Calculated properties

With PET-MAD-S 1.6 (machine-learned potential), we obtain for Pd2Cd (space group P63/mmc) a mean atomic volume of 17.1 Å³/atom.
With PBE+D3, we obtain for ordered Cd0.5Zn0.5O (space group P3m1) (+2% biaxial strain in the (0001) plane) (remark: doubtful: the gap is so narrow that the bands may be crossed or inverted) a calculated band gap Eg of 0.06 eV.
Calculations on In2AlAs2Sb (space group P3m1) with DFT (PBEsol) yield a mean atomic volume of 28.5 Å³/atom.
Calculations on TaCrCo (space group Amm2) with DFT (PBE) yield a lattice parameter a of 7.991 Å, a lattice constant b of 4.815 Å and a c-axis lattice parameter of 8.238 Å.
With DFT (PBE), we obtain for CrPb (space group P63/mmc) (remark: not the ground state; doubtful) a mean magnitude of the group velocity on the Fermi surface of 4.310 10⁵ m/s.
Calculations on MgGe2PbO5 (space group P3m1) (at 1.5 GPa) with rVV10 yield a lattice parameter a of 3.358 Å, a c-axis lattice parameter of 13.39 Å, a calculated density of 5.804 g/cm^3, a mean nearest-neighbor separation of 2.120 Å, a shortest bond length from Mg to its first coordination sphere of 1.939 Å and a maximum first-shell bond length around magnesium of 1.939 Å.
Calculations on NiO (space group P42/mnm) with CHGNet 0.3.0 (machine-learned potential) (remark: doubtful: it relaxed to a cell whose proportions differ from the given one's by over 8%) yield a mean atomic volume of 12.8 Å³/atom. As measured, NiO (Fm-3m) has a volume of 9.11 Å³/atom (diffraction).
Calculations on Mn3NiSi2 (space group Pmc21) with DFT (PBE) yield a mean atomic volume of 11.5 Å³/atom.
With DFT (PBEsol), we obtain for TiGeSi2O8 (space group Imm2) a conduction-band effective mass of 1.35 m0.
With PBE+D3(BJ), we obtain for LiBiBr4 (space group C2/m) a conduction-band effective mass of 0.56 m0.
With DFT-LDA, we obtain for Ni2CoPd (space group P4/mmm) a calculated band gap Eg of 0.00 eV.
Calculations on cuprous selenide (space group Pn-3m) (at 1.5 GPa) with r2SCAN meta-GGA yield a conduction-band effective mass of 0.26 m0.
With PW91, we obtain for GeBiSbTe4 (space group I-4m2) (remark: without LO-TO splitting) a highest phonon wavenumber at q = 0 (without LO–TO splitting) of 105 1/cm.
With PBEsol+D3(BJ), we obtain for cinnabar (mercuric sulfide) (space group P3221) (-0.75% biaxial strain in the (10-10) plane) (remark: without LO-TO splitting) a highest phonon wavenumber at q = 0 (without LO–TO splitting) of 312 1/cm. Experiment gives unstrained HgS (P3121) a highest zone-centre phonon of 342 cm⁻¹ (Raman and infrared spectroscopy).
Calculations on LaAlPb (space group I41md) with PET-MAD-S 1.6 (machine-learned potential) (remark: without LO-TO splitting) yield a highest phonon wavenumber at q = 0 (without LO–TO splitting) of 303 1/cm.
With PET-MAD-S 1.6 (machine-learned potential), we obtain for GaInN2 (space group P4/mmm) a mean atomic volume of 11.1 Å³/atom.